Calculated properties

DFT-PBEsol gives Sr2SiF8 [C2/m] a static k value of 6.5.

DFT-r2SCAN predicts that Zr2AuAg [Cmmm] (on the lattice of Zr2AuZn) has a mean nearest-neighbour distance of 2.893 Å and an Ag-site bond length averaged over the 12 nearest neighbours of 3.004 Å.

DFT-PBEsol predicts that Sr2Fe2OSe2F2 [I4/mmm] (at 12 GPa) has a V/N of 13.9 A^3/atom.

DFT-HSE06 predicts that Hf3PtS3Se5 [P3m1] (+1% biaxial strain in the (0001) plane) has a calculated min. direct gap of 1.649 eV.

DFT-HSE06 predicts that LiInC [F-43m] has a calculated min. direct gap of 0.824 eV.

PET-OMat-S (machine-learned potential) predicts that Mg2Cu3S4Te [R3m] (+3% uniaxial strain along [0001]) has a V/N of 21.6 A^3/atom.

DFT-HSE06 predicts that Rb2HfCl4Br2 [I4/mmm] has a heat of formation of -2.05 eV/atom.

vdW-DF3-opt1 predicts that Sc3Ru2Au [P4/mmm] has a density of electronic states g(E) within roughly 0.2 eV on either side of the Fermi level of 0.424 states/eV per atom.

DFT-PBEsol gives InAl3SbAs3 [P3m1] (+3% biaxial strain in the (10-10) plane) (remark: without LO-TO splitting) a highest phonon wavenumber at q = 0 (without LO–TO splitting) of 342 cm^-1.

DFT-PBEsol predicts that Ca2MgSnN [P4/mmm] has a bulk modulus B0 of 61 GPa.

DD-r²SCANH gives MgZnCd2Te4 [Cm] (+3% biaxial strain in the (010) plane) a calculated min. direct gap of 1.970 eV.

DFT-r2SCAN gives HfO2 [P42/nmc] (+2.4% biaxial strain in the (100) plane, other dimensions held) a strain energy Es of 15.33 meV atom⁻¹ and an average in-plane stress (tensile positive) of 8.537 GPa.

SevenNet-0 (machine-learned potential) predicts that Y3NiGa3Si2 [P-62m] (remark: without LO-TO splitting) has a highest phonon wavenumber at q = 0 (without LO–TO splitting) of 238 cm^-1.

PBEsol0 gives Ag2GaScS4 [I-4] (on the lattice of Ag2GaAlS4) a calculated electronic band gap of 3.65 eV.

RS-DDH+SOC gives K2TiWN4 [I-4] a calculated electronic band gap of 3.15 eV.

DFT-PBEsol predicts that alpha-quartz GeO2 [P3121] (+3% biaxial strain in the (0001) plane) has a static k value of 6.3. As measured, unstrained GeO2 (P42/mnm) has a static permittivity of 14.5 (single crystal, in the basal plane, infrared reflectance).

PET-OMAD-S (machine-learned potential) predicts that BaAgAuS2 [Cmme] has a lowest optical-branch frequency at the BZ center (negative for an imaginary mode) of 41.45 cm^-1.

DFT-r2SCAN predicts that γ-Si3N4 [Fd-3m] (+1% biaxial strain in the (111) plane) has a strain energy Es of 4.355 meV atom⁻¹ and an average in-plane stress (tensile positive) of 8.290 GPa.

r²SCAN+rVV10 gives Al3Te2Se [C2/m] (remark: doubtful: it includes the strain energy of another functional's geometry) an energy relative to the composition-weighted average of AlTe and AlSe in their Fm-3m forms of 15.70 meV atom⁻¹.

r²SCAN+D3(BJ) gives Bi2S2Te [C2/m] a lowest optical-branch frequency at the BZ center (negative for an imaginary mode) of 44.29 cm^-1.

MACE-MPA-0 (machine-learned potential) predicts that PdAgN2 [R-3m] has a stiffness matrix element C44 of 35.14 GPa, a Poisson's ratio (Hill) of 0.357, a longitudinal sound velocity vl (polycrystalline) of 5.008 km/s, a polycrystalline shear wave velocity of 2.363 km/s and a Debye temperature (elastic) of 335.2 K.

r²SCAN+D3(BJ) predicts that Pd4CuGaP [P4/mmm] has a density of electronic states g(E) within roughly 0.2 eV on either side of the Fermi level of 0.426 states/eV per atom.

GW (G₀W₀@r²SCAN) predicts that Na2K2SSe [P4mm] has a calculated min. direct gap of 3.353 eV.

DFT-PBEsol gives Mo3IrAgAl3 [P3m1] a VRH shear modulus G of 57.66 GPa, a Young's modulus (Voigt–Reuss–Hill average) of 154.9 GPa, a stiffness matrix element C11 of 269.2 GPa, a stiffness matrix element C12 of 124.7 GPa, a stiffness matrix element C13 of 101.6 GPa and a stiffness matrix element C33 of 291.0 GPa.